First-principles data

Hf₂ZrTiO₈ in C222 / DFT-PBEsol (remark: doubtful) / m_h* (harmonic average over directions): 2.071 mₑ
Ta5Ni4Si4 in I4/m / DFT-PBE / magnetic moment: 0.0 Bohr magnetons per atom
rock-salt LiBr in Fm-3m, +3.6% shear strain between [001] and [110] / DFT (r2SCAN) / calculated band gap: 5.8 eV; vs experiment: unstrained LiBr (rock salt, Fm-3m): band gap 7.6 eV (mostly low-temperature values)
Ta₃NbC₂ in P2₁/m / MACE-MPA-0 (machine-learned potential) / transverse wave speed c_T in a polycrystalline solid: 3.049 km/s / Θ_D (elastic): 422.4 K
Ga₅Al₃Se₆S₂ in P3m1, +2% biaxial strain in the (0001) plane, other dimensions held / DFT (LDA) / calculated minimum direct band gap: 0.504 eV
Li₂TaNbO₆ in Fm3̄m, at 2.5 GPa / DFT-PBEsol / cell volume per atom: 12 Å3/atom
ferroelectric sodium nitrite, +0.8% uniaxial strain along [010] / GW (G0W0 from PBE) / calculated band gap: 6.6 eV; vs experiment: unstrained NaNO2 (Imm2): optical gap 3.22 eV (77 K, optical absorption onset)
WMo₂C₃ in P6̄m2 / SevenNet-l3i5 (machine-learned potential) / second-order elastic constant C44: 152.6 GPa / ν_H: 0.312 / v_L (polycrystal): 7.451 km/s / transverse wave speed c_T in a polycrystalline solid: 3.897 km/s / Θ_D (elastic): 592.2 K
CdZnO₂ in R3m / PET-OMat-S (machine-learned potential) / wavenumber of the lowest-lying optical phonon at the Brillouin zone centre (negative if imaginary): 66.01 1/cm
KMnAlF6 in Imma / PBE+U / cell volume per atom: 15 Å3/atom
MgBe₂H₆ in C222 / PET-MAD-S 1.6 (machine-learned potential) / cell volume per atom: 11 Å3/atom
CeBrCl₂ in Pm / DFT-PBEsol / near-Fermi-level density of states (DOS, window half-width ≈ 0.2 eV): 1.784 states/eV per atom / spin polarisation near the Fermi level: 100 % / maximum local spin moment: 0.981 Bohr magnetons
Zr₅Nb₂N₇ in C2/m / PET-OMAD-S (machine-learned potential) / wavenumber of the lowest-lying optical phonon at the Brillouin zone centre (negative if imaginary): 113.4 1/cm
ScAl3N4 in Pm-3m, +1% uniaxial strain along [110] / PET-MAD-S 1.6 (machine-learned potential) / wavenumber of the lowest-lying optical phonon at the Brillouin zone centre (negative if imaginary): 265.4 1/cm
Al₇Ge₂Si₇ in P3m1 / MACE-MPA-0 (machine-learned potential) / bulk modulus K: 57 GPa
TaNb₂CN₂ in Immm, +1.5% uniaxial strain along [010] / DFT-PBEsol / cell volume per atom: 11 Å3/atom
CsMnI₃ (cesium manganese triiodide) in P6₃/mmc, -1.2% biaxial strain in the (0001) plane / CHGNet 0.3.0 (machine-learned potential) / cell volume per atom: 42 Å3/atom; vs experiment: unstrained CsMnI3 (P63/mmc): volume 40.42 Å³/atom (diffraction)
WMoAl₁₀ in P312 / DFT (r2SCAN) / heat of formation: -0.2 eV per atom
Ta2Nb3C5 in P-6m2 / SevenNet-l3i5 (machine-learned potential) / heat of formation: -0.2 eV per atom
LiSbO₂ in P4mm, -1.6% uniaxial strain along [110] / rev-vdW-DF2 / cell volume per atom: 15 Å3/atom
NiCu in I41/amd, +2.25% biaxial strain in the (001) plane / EAM (force field) / energy relative to the unstrained structure: 4.337 meV/atom / mean biaxial stress (tension positive): 2.456 GPa
CsAu₃S₂ in P3̄m1 / hybrid DFT (HSE06) / calculated band gap: 2.5 eV
Ir₂CoNi₅Si₈ in Pm / DFT-PBE / cell volume per atom: 13 Å3/atom
InAlPSb in Pmm2, +1.5% biaxial strain in the (010) plane, other dimensions held / DFT-PBE / calculated minimum direct band gap: 0.167 eV